Computed values

compound	space group	measured	theory	mean atomic volume [Å³ per atom]
tetragonal Ba4YCuW2O12	P4/mmm	-	DFT-r2SCAN	14.4
rhombohedral sodium yttrium sulfide (NaYS2)	R-3m	volume = 22.49 Å³/atom (302 K, diffraction)	DFT-r2SCAN	22.7